Q: What does r2SCAN meta-GGA give for Ag₂TiSnS₄ (Pmn2₁, no. 31)?
A: The occupation n_4d per Ag atom is 9.8, the occupied Ag 4d band centre relative to the VBM is -3.20 eV, the occupation n_3d per Ti atom is 2.6, the occupied Ti 3d band centre relative to the VBM is -2.48 eV, the occupation n_5s per Sn atom is 1.8 and the occupied Sn 5s band centre relative to the VBM is -5.36 eV.

Q: What does r2SCAN meta-GGA give for CaMg₂Cu₂Ge₂ (R3̄m, no. 166)?
A: The real part of the dielectric function at 633 nm is 13 and the ε″(633 nm) is 15.

Q: What does r²SCAN+rVV10 give for BaLaMnSe₄ (Cmcm, no. 63)?
A: The nearest-neighbour bond length d(Mn–Se) is 2.43 angstrom, the nearest-neighbour bond length d(La–Se) is 2.97 angstrom and the nearest-neighbour bond length d(Ba–Se) is 3.09 angstrom.

Q: What does r2SCAN meta-GGA give for BaAg₂VSeS₃ (P1, no. 1)?
A: The magnetization M is 0.13 Bohr magnetons per atom.

Task: estimate the r2SCAN meta-GGA result for HfZrTiNi₃PdAs₄ (Pm, no. 6).
Answer: nearest-neighbour bond length d(Ni–As) 2.38 angstrom, nearest-neighbour bond length d(Pd–As) 2.47 angstrom, nearest-neighbour bond length d(Ti–As) 2.49 angstrom, nearest-neighbour bond length d(Hf–As) 2.69 angstrom and nearest-neighbour bond length d(Zr–As) 2.74 angstrom

Q: What does r2SCAN meta-GGA give for CaLaAl3O7 (Cmm2)?
A: The ∂E_g/∂p is 25.2 meV/GPa, the theoretical change in band gap per unit volumetric strain is -3.00 eV, the theoretical volume deformation potential of the minimum direct band gap is -3.07 eV and the inverse volume compressibility is 119 GPa.

Q: What does r2SCAN meta-GGA give for the 193Ir Mössbauer resonance in Ta₅Nb₄Ir (P4/mmm, no. 123)?
A: The isomer shift at Ir nuclei with respect to a metallic Ir absorber is 1.45 mm/s.

Task: estimate the HSE06 hybrid DFT result for CaScGaS₄ (Imma, no. 74).
Answer: theoretical smallest valence-to-conduction band separation at the same k-point 1.05 eV and theoretical band gap with SOC 1.05 eV

Q: What does r2SCAN meta-GGA give for La2Co3RuSi4 (P-4m2)?
A: The density of electronic states at ε_F is 0.59 per eV per atom.

Q: What does HSE06 hybrid DFT give for KHC2O4 (P21/c)?
A: The theoretical smallest valence-to-conduction band separation at the same k-point is 4.74 eV and the theoretical band gap with SOC is 4.67 eV.

Task: estimate the r²SCAN+rVV10 result for Au2SnTe3 (P-3m1).
Answer: real part of the dielectric function at 633 nm -21 and ε″(633 nm) 22

Q: What does r2SCAN meta-GGA give for BaPtZn₂Sn (I4mm, no. 107)?
A: The C11 is 114 GPa, the C12 is 26.0 GPa, the C13 is 59.2 GPa, the C33 is 99.7 GPa, the C44 is 25.7 GPa and the C66 is 12.9 GPa.

Task: estimate the HSE06 hybrid DFT result for Sr₃Ce₂HfAs₆ (C2/m, no. 12).
Answer: theoretical energy band gap 0.69 eV

Q: What does r2SCAN meta-GGA give for L12 Fe₃Ni (Pm3̄m, no. 221)?
A: The formation energy per atom is 0.02 eV atom⁻¹.

Q: What does r2SCAN meta-GGA give for Ni₄Zn₃Al (P4/mmm, no. 123)?
A: The B_0 is 171 GPa.

Experimentally, C6H3Ag2ClO4S (P21/c) has a volume of 12.55 Å³/atom (295 K, diffraction).
Q: What does r²SCAN+rVV10 give for C₆H₃Ag₂ClO₄S (P2₁/c, no. 14)?
A: The average volume per atom is 12.0 Å³ per atom.